Computed values

When CeTm2O4 (cerium thulium oxide) (Pnma) is calculated with r2SCAN+U (remark: 4f moments left out; the magnetic order is undecided), the net magnetization is 0.00 μB per atom.
We ran r2SCAN on the (10-11) facet of Zr2Nb4Fe7 intermetallic (R-3m) and found that its specific surface energy is 2.55 J m-2.
When SrF2 (strontium fluoride) (P4/nmm) is calculated with r2SCAN, the shear elastic modulus is 29 GPa and the E-modulus is 76 GPa. In experiments on SrF2 (Fm-3m), the shear modulus is 35 GPa (298 K, ultrasonic pulse superposition) and the Young's modulus is 89 GPa.
We ran r2SCAN+rVV10 on CuGa3P2S2 (P-4m2) and found that its K0 is 89 GPa.
When Ni2Au2Se5 (nickel gold selenide) (Pm) is calculated with r2SCAN+rVV10, the D_calc is 8.91 g/cc, the E_compound − E_competing phases is 141 meV atom⁻¹, the cohesive energy Ec is 3.55 eV/atom and the density of states at the Fermi level is 0.29 per eV per atom.
When Co2Ga3 intermetallic (P-4c2) is calculated with r2SCAN, the enthalpy of formation is -0.01 eV/atom.
When NiOs2O6 (nickel osmium oxide) (P42/mnm) is calculated with r2SCAN+U (remark: the magnetic order is undecided), the energetic preference for ferromagnetism over the lowest-lying alternative ordering is -43 meV per magnetic atom.
When KMn4F12 (potassium manganese fluoride) (R-3) is calculated with r2SCAN+U, the average volume per atom is 14.6 Å3/atom.
When SrZn2MoN4 (strontium zinc molybdenum nitride) (P212121) is calculated with r2SCAN, the enthalpy of formation is -0.49 eV/atom.
We ran r2SCAN+rVV10 on ZrNb2O7 (zirconium niobium oxide) (P21/c) and found that its calculated energy gap is 3.28 eV.
We ran DD-r2SCANH with spin-orbit coupling on Cs5Ge2TeS6 (C2/m) and found that its calculated energy gap is 2.80 eV.
We ran r2SCAN+U on Mg2ZrV2O6 (Pnma) and found that its enthalpy of formation is -2.87 eV/atom.
We ran r2SCAN on Sr7Ru8O24 (strontium ruthenium oxide) (P4/mmm) (remark: the magnetic order is undecided) and found that its net magnetization is 0.46 μB per atom.
We ran r2SCAN on the (101) facet of FeCoIr2 intermetallic (I-4m2) and found that its specific surface energy is 2.40 J m-2.
When Na4MnO4 (Cmcm) is calculated with r2SCAN+U, the average volume per atom is 13.6 Å3/atom.
We ran r2SCAN on MnFe2Zn intermetallic (P4/mmm) and found that its net magnetization is 2.21 μB per atom.